Ta5Ga2Sn (Fmmm), (111) surface; r²SCAN; γ_surf: 2.01 J/m²
wurtzite MgS (P63mc); r2SCAN, without spin-orbit coupling, over all directions; effective mass of electrons: 0.29 m_0
monoclinic Ag24BiPd11 (Cm); r²SCAN; mass per unit volume: 10.95 g/cm³; decomposition energy ΔE_d (compound minus competing phases): 34 meV atom⁻¹; energy of cohesion: 3.29 eV/atom; total DOS at the Fermi energy: 0.27 per eV per atom
tetragonal ordered HfGe0.4Si0.6O4 (I-4); HSE; calculated bandgap: 7.00 eV
cubic Cd4Se15Zn12 (I-43m); r²SCAN; formation energy: -0.78 eV/atom
monoclinic AlLuTe3 (C2/m); HSE06+D3; calculated bandgap: 1.40 eV
tetragonal Sb2SrTh3 (P4/nmm); r2SCAN+rVV10 (remark: with spin-orbit coupling); decomposition energy ΔE_d (compound minus competing phases): 32 meV atom⁻¹
Mg2RuAl (P4mm); r²SCAN; total magnetic moment per atom: 0.00 μ_B/atom
Ta2InC (P63/mmc); r²SCAN; cell volume per atom: 15.5 Å³ per atom
tetragonal Ba3O5Ru (P4/mmm); r²SCAN; incompressibility: 108 GPa
UGeTe4 (Cmc21); GGA-PBEsol; E_g (PBEsol, f bands excluded, Hubbard-I valence): 0.0 eV
trigonal Hf5O12Tl4 (P-3); r2SCAN+rVV10; calculated bandgap: 3.38 eV
tetragonal ordered Hf0.5Ti0.5Rh (I4/mmm); r²SCAN; cell volume per atom: 16.0 Å³ per atom
Li3OCl (Pm-3m); r²SCAN; mass per unit volume: 2.10 g/cm³; decomposition energy ΔE_d (compound minus competing phases): 25 meV atom⁻¹; energy of cohesion: 3.77 eV/atom
orthorhombic AsPRuSi (Pmc2_1); GGA-PBEsol; mass per unit volume: 6.10 g/cm³; decomposition energy ΔE_d (compound minus competing phases): 101 meV atom⁻¹; total DOS at the Fermi energy: 0.27 per eV per atom
orthorhombic Be4MgS3Se2 (Cmc2_1); r2SCAN+rVV10; mass per unit volume: 3.09 g/cm³; decomposition energy ΔE_d (compound minus competing phases): 65 meV atom⁻¹; energy of cohesion: 4.36 eV/atom
beta-NbPd3; r²SCAN; cell volume per atom: 15.3 Å³ per atom [measured: volume 15.06 Å³/atom (diffraction)]
rhombohedral Ir2LiTe4 (R-3m); r2SCAN+rVV10; formation energy: -0.41 eV/atom
monoclinic lithium zinc germanate (Li2ZnGeO4) (Pc); HSE; calculated direct gap E_g^dir: 5.09 eV; calculated SOC-corrected band gap: 5.09 eV
triclinic Co5Na2O10 (P-1); r2SCAN+U+rVV10; shear modulus G: 46 GPa; Young modulus: 118 GPa
LiGaZrSn2Ta2O13 (C2221); HSE; cell volume per atom: 11.4 Å³ per atom
monoclinic Ca3Cd7Cl10H10O10 (P2/m); HSE06+D3; cell volume per atom: 16.0 Å³ per atom
Bi4Si3S12 (I-43d); HSE; calculated bandgap: 2.49 eV
bixbyite dysprosium(III) oxide, neutral point defect V_O, under oxygen-rich conditions; r²SCAN; energy of formation: 7.09 eV